Calculated properties

[DFT-PBEsol] Cs2AuAs (Cmcm), under biaxial strain of -0.75% in the (001) plane (remark: without LO-TO splitting): top optical phonon = 206 cm-1
[r2SCAN+rVV10] ZrMoSe3Te (P3m1), +1.5% shear strain between [1-100] and [0001]: density of states within about 0.2 eV of the Fermi level = 0.332 states/eV per atom, energy relative to the unstrained cell = 0.154 meV/atom, shear stress = 0.137 GPa
[HISS] Cu2FeI4 (I-42m): net moment = 0.00 μB/atom
[rVV10] HfPtSe3Te (P3m1): bulk modulus = 38 GPa
[r2SCAN+SOC] MgLaAgGe2 (F222): volume = 21.5 Å³/atom
[PET-OMat-S (machine-learned potential)] Al3BP3Sb (P3m1), pressurized to 6 GPa (remark: without LO-TO splitting): top optical phonon = 565 cm-1
[PBEsol+DMFT] TiMnRhGe (F-43m), under biaxial strain of +1.6% in the (001) plane: calculated band gap = 0.00 eV
[optB88-vdW] zinc-blende BP (F-43m), -0.8% uniaxial strain along [001]: volume = 12.0 Å³/atom; vs measured: unstrained BP (F-43m): volume = 11.77 Å³/atom (diffraction)